When ordered Sn0.1Si0.9 [#44] is calculated with PBEsol, the enthalpy of formation is 0.05 eV per atom.

When CdInS2Br [#12] is calculated with PET-OMAD-S (machine-learned potential), the lowest q = 0 optical phonon frequency ν_opt (minus sign if imaginary) is 38.52 1/cm.

When Bi2O2Te [#166] is calculated with r2SCAN+D4, the computed VBM–CBM gap is 0.00 eV.

When Ca2Bi2O5 [#14] is calculated with PBE, the average electron effective mass is 0.88 m₀.

When VCr3Si4 [#146] ((0001)-plane biaxial strain: +0.8%) is calculated with r2SCAN, the density of states within about 0.2 eV of the Fermi energy is 0.835 states/eV per atom.

We ran SevenNet-l3i5 (machine-learned potential) on HfV2MoN4 [#10] ((001)-plane biaxial strain: -2.4%) and found that its atomic volume is 9.6 Å3/atom.

When BiScO3 [#161] is calculated with SCAN (remark: doubtful: it includes the strain energy of another functional's geometry), the energy relative to the P4mm phase is -102.8 meV/atom.

We ran revPBE on FeCoPtNi [#47] and found that its density of states within about 0.2 eV of the Fermi energy is 0.744 states/eV per atom, its spin polarization P close to the Fermi level is -57.04 % and its largest atomic spin magnetic moment is 3.014 μB.

We ran MACE-MPA-0 (machine-learned potential) on Cr6ZnGeC2 [#123] and found that its B_0 is 180 GPa.

When ordered Zr0.5Hf0.5Si [#47] is calculated with PBEsol, the density of states within about 0.2 eV of the Fermi energy is 0.447 states/eV per atom and the average v_F is 4.418 10⁵ m/s.

When rocksalt TlCl [#225] is calculated with r2SCAN, the atomic volume is 33.2 Å3/atom. Measurements on TlCl (Pm-3m) find a volume of 29.68 Å³/atom (diffraction).

We ran MACE-MPA-0 (machine-learned potential) on wurtzite CdSe (+3% strain along [0001], no Poisson relaxation) and found that its lowest q = 0 optical phonon frequency ν_opt (minus sign if imaginary) is 37.63 1/cm.

We ran r2SCAN on HfZrSi2O8 [#119] and found that its computed VBM–CBM gap is 5.33 eV.

When Mg4GeSiO8 [P3m1] (+3% biaxial strain in the (0001) plane, other dimensions held) is calculated with MACE-MPA-0 (machine-learned potential), the strain energy is 13.02 meV/atom and the average of the two in-plane principal stresses (tension taken as positive) is 5.861 GPa.

We ran PBE on Cd2InGa3O8 [#166] and found that its computed minimum vertical band gap is 1.498 eV.

We ran PET-MAD-S 1.6+D3(BJ) (machine-learned potential) on PbMg3S4 [#160] (1.5 GPa) and found that its atomic volume is 24.2 Å3/atom.